Calculated properties

formula; space group; system; functional; remark; result; experimental value
Sr2La2Ag2Se3S3; Cm; -; r²SCAN+D3(BJ); doubtful: it includes the strain energy of another functional's geometry; mixing energy relative to SrLaAgSe₃ and SrLaAgS₃ in the C2/m structure 17.27 meV per atom; -
Cu₂ZrCl₆; R-3, no. 148; -; rVV10; -; minimum optical phonon frequency ω_min at the Γ point (imaginary modes negative) 50.92 cm-1; -
Ga₂MoWO₈F₂; P-4m2, no. 115; +0.8% [100] uniaxial strain; HSE06; without LO-TO splitting; ω_max(Γ) 1045 cm-1; -
ZnSnSb₂; I-42d, no. 122; -3% [110] uniaxial strain; HSE06; -; theoretical energy band gap 0.36 eV; unstrained ZnSnSb2 (chalcopyrite, I-42d): band gap = 0.4 eV (298 K)
GaAsO₄; I-4, no. 82; -; HISS; -; theoretical energy band gap 6.52 eV; -
WMoIrCo; Pmmm, no. 47; -; LDA; -; atomic volume 13.5 Å³ per atom; -
Cs2TeCl4Br2; I4/mmm; -; PET-OMat-S+D3(BJ) (machine-learned potential); -; atomic volume 33.8 Å³ per atom; -
InBiTe₂; R3m, no. 160; -; PBEsol; -; bulk modulus B 31 GPa; -
Ba₃Y; P4/mmm, no. 123; -; PET-MAD-S 1.6 (machine-learned potential); -; atomic volume 51.6 Å³ per atom; -
Cd₅HgSe₂Te₄; C2, no. 5; -; Stillinger-Weber (force field); -; "speed of sound (shear waves, polycrystal) 1.850 km s⁻¹; θD from the mean sound velocity 194.2 K"; -
monoclinic ZrO₂; -; -3.6% [010] uniaxial strain; HSE06; -; theoretical minimum direct energy gap 5.600 eV; unstrained ZrO2 (monoclinic, P21/c): smallest direct gap = 5.3 eV (electron energy loss spectroscopy)
Sc₂Se₂Te; Immm, no. 71; 1 GPa; CAM-B3LYP; -; theoretical energy band gap 3.94 eV; -
Ti₂Ge₅C₇; R3m, no. 160; biaxial ε∥ = +1.2%, (0001) plane; GFN1-xTB (tight binding); -; atomic volume 12.4 Å³ per atom; -
CaMg3Si2; Pn-3m; -; r²SCANh; doubtful: it includes the strain energy of another functional's geometry; mixing energy relative to Mg₂Si and Ca₂Si in the Fm-3m structure 80.03 meV per atom; -
Hf₂TaNb₅S₁₂; P1, no. 1; -; PBEsol; -; "Hill shear modulus 46.02 GPa; VRH-averaged elastic modulus E 112.4 GPa; Γ-point frequency of the computational cell's topmost phonon branch 426.2 cm-1; ν_VRH 0.221; speed of sound (longitudinal, polycrystalline) 4.762 km s⁻¹; speed of sound (shear waves, polycrystal) 2.850 km s⁻¹"; -
MgY₃O; Pm-3m, no. 221; -; r²SCAN; -; atomic volume 22.6 Å³ per atom; -
SrMoF₆; P312, no. 149; +1.6% (11-20) biaxial strain, out-of-plane dimension fixed; HSE06; -; maximum site-projected spin moment 1.272 μ_B; -
CsRb₂Bi; Fm-3m, no. 225; -; SG4; -; ΔEf -0.31 eV per atom; -
HgPb₂Sn₂Te₅; Imm2, no. 44; -; LDA; -; atomic volume 30.2 Å³ per atom; -
Sb₃AlPAs₃; R3m, no. 160; -; HSE06; -; theoretical energy band gap 0.00 eV; -
MgCdSnSe₂S; Cm, no. 8; -; HSE06; -; theoretical energy band gap 0.81 eV; -
K₂MgTe₂; Ibam, no. 72; -; MGGAC; -; me* 0.29 m0; -
TaAuCu; P-6m2, no. 187; -; r²SCAN; -; ΔEf -0.03 eV per atom; -
SrMgZn₂Ga₂; P-3m1, no. 164; -; r²SCAN; -; "crystallographic density Dx 5.131 g/cm³; ⟨dNN⟩ 2.720 Å; a 4.364 Å; lattice parameter c 7.498 Å; average Zn-site bond length (7 nearest neighbors) 2.752 Å"; -